gamma-CuTi-type AgTi, +2.4% axial strain in the [110] direction / EAM (force field) / cell volume per atom: 17.8 A^3/atom; vs measured: unstrained AgTi (P4/mmm): volume 17.17 Å³/atom (diffraction)
NiCuMoTi₃ (space group I4/mmm) / HSE / cell volume per atom: 14.5 A^3/atom